Calculations on Sr2CdBi2 (Cmc21) with GGA-PBEsol yield a formation enthalpy of -0.7 eV atom⁻¹.

Calculations on Be2ZnSe3 (Cc) with PBEsol+D3(BJ) yield a formation enthalpy of -0.7 eV atom⁻¹.

Calculations on ZnCd2S2Te (No. 44) with HSE06 hybrid DFT yield a formation enthalpy of -0.7 eV atom⁻¹.

Calculations on ScInAl2N4 (R-3m) with AM05 yield a formation enthalpy of -0.9 eV atom⁻¹.

With OFR2, we obtain for TiZr4WN6 (No. 99) (remark: doubtful: it includes the strain energy of another functional's geometry) a formation enthalpy of -1.6 eV atom⁻¹.

With DFT-LDA, we obtain for AlCuPd2 (No. 65) (remark: doubtful: it includes the strain energy of another functional's geometry) a formation enthalpy of -0.6 eV atom⁻¹.

Calculations on Zn6SeTe5 (No. 146) with r2SCAN meta-GGA yield a formation enthalpy of -0.6 eV atom⁻¹.

Calculations on CdZnGe2Bi4 (No. 82) with r²SCAN+SOC yield a formation enthalpy of 0.1 eV atom⁻¹.

Calculations on AlV2Nb (No. 139) with GGA-PBEsol yield a formation enthalpy of -0.1 eV atom⁻¹.

Calculations on PtSiS3 (No. 12) with r²SCAN+rVV10 yield a formation enthalpy of -0.7 eV atom⁻¹.

With GGA-PBEsol, we obtain for PZO (PbZrO3) (No. 167) a formation enthalpy of -2.6 eV atom⁻¹.

Calculations on Zn2Au3AgMg2Ca2 (No. 5) with r2SCAN meta-GGA yield a formation enthalpy of -0.5 eV atom⁻¹.

Calculations on GaInTeS5 (No. 1) with WC yield a formation enthalpy of -0.3 eV atom⁻¹.

Calculations on RuTa2N (No. 187) with DFT-LDA yield a formation enthalpy of -0.6 eV atom⁻¹.

With GGA-PBEsol, we obtain for In2Ga4PSb5 (No. 156) a formation enthalpy of -0.1 eV atom⁻¹.

With r2SCAN meta-GGA, we obtain for ZnMgSi2Sb2P2 (No. 5) a formation enthalpy of -0.2 eV atom⁻¹.

With MACE-MPA-0 (machine-learned potential), we obtain for Cd3MgSTe3 (No. 6) a formation enthalpy of -0.6 eV atom⁻¹.

Calculations on InNiPdTi (No. 216) with GGA-PBEsol yield a formation enthalpy of -0.5 eV atom⁻¹.

Calculations on CaMgAuAl (Cmc21) with r2SCAN meta-GGA yield a formation enthalpy of -0.6 eV atom⁻¹.

Calculations on ZnHgCdMg2Se5 (No. 8) with r2SCAN meta-GGA yield a formation enthalpy of -0.9 eV atom⁻¹.

In the lab, SrSi (Cmcm) shows a formation enthalpy of -103.4 kJ/mol (powder, 298 K, Knudsen effusion mass spectrometry and weight loss). Calculations on CrB-type strontium monosilicide (No. 63) with MS-B86bl yield a formation enthalpy of -0.4 eV atom⁻¹.

Calculations on In4SeS5 (No. 8) with rVV10 yield a formation enthalpy of -0.6 eV atom⁻¹.

Calculations on ScAgGa2 (P4/mmm) with rSCAN yield a formation enthalpy of -0.4 eV atom⁻¹.

Calculations on Ca3As2 (P-3m1) with WC yield a formation enthalpy of -1.2 eV atom⁻¹.